Simulation summary

Compound	Space group	Case	Method	Theoretical energy gap [eV]	expt.
cubic perovskite HfPbO3	-	-	PBE0	4.2	HfPbO3 (perovskite, Pbam): band gap = 3.4 eV (optical measurement)
MnPO4	Cmcm	-	r2SCAN	0.0	-
CoPdNi2 intermetallic	Pmm2	under biaxial strain of -1.2% in the (010) plane	PBE	0.0	-
chromium tungsten vanadium nitride (Cr2WVN4)	P3m1	-	PW91	0.0	-